Calculated properties

According to PBEsol, CsPbBrCl2 (P4/mmm) has an average volume per atom of 37 Å^3/atom.
At the SevenNet-0 (machine-learned potential) level, the titanium iridium oxide TiIr3O8 (P2/m, No. 10) shows an average volume per atom of 11 Å^3/atom.
At the PET-OMAD-S (machine-learned potential) level, 24R-silicon carbide (-1.5% biaxial strain in the (0001) plane) shows an average volume per atom of 10 Å^3/atom. Measurements on unstrained SiC (24-layer polytype, R3m) find a volume of 10.37 Å³/atom (diffraction).
At the PET-OMat-S (machine-learned potential) level, TiWIn6 intermetallic (C2/m, No. 12) shows an average volume per atom of 21 Å^3/atom.
According to MACE-MPA-0 (machine-learned potential), NaMn2InTe4 (I-42m) has an average volume per atom of 36 Å^3/atom.
According to PBE, CdZn4Se5 (I-4m2) (-1.2% biaxial strain in the (001) plane) has an average volume per atom of 25 Å^3/atom.
At the rev-vdW-DF2 level, the tin platinum selenide Sn3PtSe8 (P-3m1, No. 164) (+1% biaxial strain in the (0001) plane) shows an average volume per atom of 25 Å^3/atom.
At the PET-OMAD-S (machine-learned potential) level, wurtzite cadmium telluride (P63mc, No. 186) shows an average volume per atom of 34 Å^3/atom. In experiments on CdTe (F-43m), the volume is 34.01 Å³/atom (diffraction).
According to PBE, the molybdenum niobium nitride MoNbN2 (P-6m2, No. 187) has an average volume per atom of 10 Å^3/atom.
At the PBEsol level, HfAg5Sn2 intermetallic (Pmm2, No. 25) (+2% biaxial strain in the (100) plane) shows an average volume per atom of 19 Å^3/atom.
According to MACE-MPA-0 (machine-learned potential), ordered Sn0.25Ge0.75O2 (P3m1, No. 156) has an average volume per atom of 23 Å^3/atom.
According to RPBE+SOC, ordered W0.5Mo0.5Al5 (P312, No. 149) (at 16 GPa) has an average volume per atom of 14 Å^3/atom.
At the PET-MAD-S 1.6 (machine-learned potential) level, the yttrium scandium aluminum nitride Y3Sc2AlN6 (P3m1, No. 156) (P3m1 order with 21% unlike pairs) shows an average volume per atom of 12 Å^3/atom.
At the PBE level, RbZn2BO3F2 (R32, No. 155) shows an average volume per atom of 18 Å^3/atom.
According to PBE, the lead titanium niobium oxide Pb2TiNbO6 (P4/mmm, No. 123) (-1.5% biaxial strain in the (001) plane) has an average volume per atom of 13 Å^3/atom.
According to PBEsol, ZnMnSeTe (R-3m, No. 166) (spins alternating (10-10) planes) has an average volume per atom of 21 Å^3/atom.
At the PBE level, cobalt monosilicide (Fm-3m, No. 225) shows an average volume per atom of 13 Å^3/atom.
According to PET-OMat-S (machine-learned potential), PbSnSSe (P4/mmm, No. 123) has an average volume per atom of 28 Å^3/atom.
According to r2SCAN+D3(BJ), the beryllium lanthanum phosphide Be3La2P4 (P-6m2, No. 187) (-0.75% biaxial strain in the (0001) plane) has an average volume per atom of 22 Å^3/atom.
At the r2SCAN+D4 level, the zinc indium sulfide Zn3In2S6 (P3m1, No. 156) (+2.4% biaxial strain in the (0001) plane) shows an average volume per atom of 22 Å^3/atom. When unstrained Zn3In2S6 (P3m1) is measured, the volume is 22.29 Å³/atom (diffraction).
According to PET-OMAD-S (machine-learned potential), the scandium aluminum nitride Sc5AlN6 (R32, No. 155) has an average volume per atom of 13 Å^3/atom.
At the LDA level, silicon phosphide (C2/m, No. 12) shows an average volume per atom of 19 Å^3/atom. In experiments on SiP (Cmc21), the volume is 20.64 Å³/atom (293 K, diffraction).
According to PBEsol, InCuAu2Sn2 intermetallic (Immm, No. 71) has an average volume per atom of 20 Å^3/atom.
According to CHGNet 0.3.0 (machine-learned potential), ordered Mg0.75Cd0.25 (Pm-3m, No. 221) has an average volume per atom of 22 Å^3/atom.
According to MACE-MPA-0+D3(BJ) (machine-learned potential), sodium chromite (C2/m, No. 12) has an average volume per atom of 11 Å^3/atom.
According to PBE, Li2CdPb intermetallic (Fm-3m, No. 225) has an average volume per atom of 20 Å^3/atom. When Li2CdPb (Fm-3m) is measured, the volume is 18.71 Å³/atom (diffraction).
At the PBE level, manganese sulfide (I-4m2, No. 119) shows an average volume per atom of 21 Å^3/atom. When MnS (F-43m) is measured, the volume is 21.95 Å³/atom (diffraction).
At the LDA level, the calcium tin antimonide Ca2SnSb (Amm2, No. 38) (+0.8% biaxial strain in the (010) plane) shows an average volume per atom of 28 Å^3/atom.
According to PBEsol, ordered WGe0.5Si1.5 (Amm2, No. 38) has an average volume per atom of 14 Å^3/atom.
According to PBE, GaAlAsSb (R3m, No. 160) has an average volume per atom of 27 Å^3/atom.
According to r2SCAN, the cobalt iridium nickel silicide CoIr3Ni2Si3 (P3m1, No. 156) has an average volume per atom of 14 Å^3/atom.
At the MACE-MPA-0 (machine-learned potential) level, the magnesium zinc oxide Mg4Zn3O7 (R-3m, No. 166) (-1.2% biaxial strain in the (0001) plane) shows an average volume per atom of 10 Å^3/atom.